Computed values

* VTe5 [#63]: DFT (r2SCAN) calculated energy band gap 0.0 eV
* ZnZrN2 [#166]: hybrid DFT (HSE06) calculated energy band gap 2.3 eV
* 4H-ZnS: DFT (r2SCAN) calculated energy band gap 2.7 eV [measured: band gap = 3.85 eV (4H)]
* Mg2SnGeN4 [#7]: hybrid DFT (HSE06) calculated energy band gap 3.0 eV
* TeSe [P1]: hybrid DFT (HSE06) calculated energy band gap 1.0 eV [measured: Se0.5Te0.5 (alloy, P3121): optical gap = 0.75 eV (approximate, nominal composition, optical absorption)]
* MgBeTe2 [#122]: hybrid DFT (HSE06) calculated energy band gap 2.9 eV
* BaMg2S3 [#63]: DFT (r2SCAN) calculated energy band gap 3.4 eV
* Mn7(HPO4)4(PO4)2 [#2]: r2SCAN+U calculated energy band gap 3.7 eV
* MgCd2Te3 [#9]: GW (G₀W₀@HSE06) calculated energy band gap 2.7 eV
* cubic K2SiF6 [Fm-3m]: DFT (r2SCAN) calculated energy band gap 8.6 eV [measured: optical gap = 9.6 eV (powder, 7.3 K, exciton peak in synchrotron VUV luminescence excitation spectrum)]
* MgAs2 [I4122]: hybrid DFT (HSE06) calculated energy band gap 1.5 eV
* La3MnRuS7 [P21]: DFT (r2SCAN) calculated energy band gap 0.1 eV
* SrMoF6 [#12]: r2SCAN+U calculated energy band gap 2.0 eV
* ZnBeGe2N4 [Pmn21]: DD-r2SCANH with spin-orbit coupling calculated energy band gap 4.3 eV
* CoO2 [#87]: hybrid DFT (HSE06) calculated energy band gap 1.8 eV
* BaFe2O4 [#36]: hybrid DFT (HSE06) calculated energy band gap 4.7 eV
* SrNi4Sn2 [#140]: DFT (r2SCAN) calculated energy band gap 0.0 eV
* BaZn2O3 [#36]: hybrid DFT (HSE06) calculated energy band gap 3.5 eV
* Ti6Ga2C [#225], no spin: DFT (r2SCAN) calculated energy band gap 0.0 eV
* orthorhombic MgGeN2: hybrid DFT (HSE06) calculated energy band gap 4.1 eV [measured: MgGeN2 (Pna21): band gap = 4.28 eV (film, optical transmittance)]
* ZnTi6N4 [#194]: DFT (r2SCAN) calculated energy band gap 0.0 eV
* Rb2LiNbS4 [P-1]: r2SCAN+rVV10 calculated energy band gap 2.6 eV
* Sr3In2O5F2 [#139]: hybrid DFT (HSE06) calculated energy band gap 3.2 eV
* BiMg2FeO6 [R3]: hybrid DFT (HSE06) calculated energy band gap 2.7 eV